| formula | space group | theory | shear modulus μ [GPa] | modulus of elasticity [GPa] | lab value |
|---|---|---|---|---|---|
| NiTaTe5 | Cmcm | r²SCAN+rVV10 | 19 | 49 | - |
| HfTi3 | P6/mmm | r2SCAN meta-GGA | 63 | 157 | - |
| double perovskite Ca3O6W | - | r²SCAN+U | 70 | 178 | - |
| Th5Si6 | Cmmm | r2SCAN meta-GGA | 44 | 116 | - |
| O12Sb4V | P1 | r²SCAN+U | 78 | 194 | - |
| Ba2Cu3GdO6 | P4/mmm | r²SCAN+U | 46 | 122 | - |
| CoNb4Si | P4/mcc | r2SCAN meta-GGA | 109 | 276 | - |
| MAX-phase CGaV2 | - | DFT (PBEsol) | 135 | 327 | - |
| Ga2O5Sr2 | Pbca | r2SCAN meta-GGA | 45 | 113 | - |
| perovskite O3SrV | - | r²SCAN+U | 103 | 263 | shear modulus 90 GPa, Young's modulus 224 GPa |
| N3W2 | Cm | r2SCAN meta-GGA | 197 | 481 | - |
| As2STe2 | R-3m | r²SCAN+rVV10 | 23 | 58 | - |
| AlB3Fe10 | Fm-3m | r2SCAN meta-GGA | 83 | 216 | - |
| Fe9O10 | P-1 | r²SCAN+U+rVV10 | 70 | 184 | - |
| CsSc5Se8 | C2/m | r2SCAN meta-GGA | 26 | 65 | - |
| Li3O4Sb | P2/c | r2SCAN meta-GGA | 64 | 158 | - |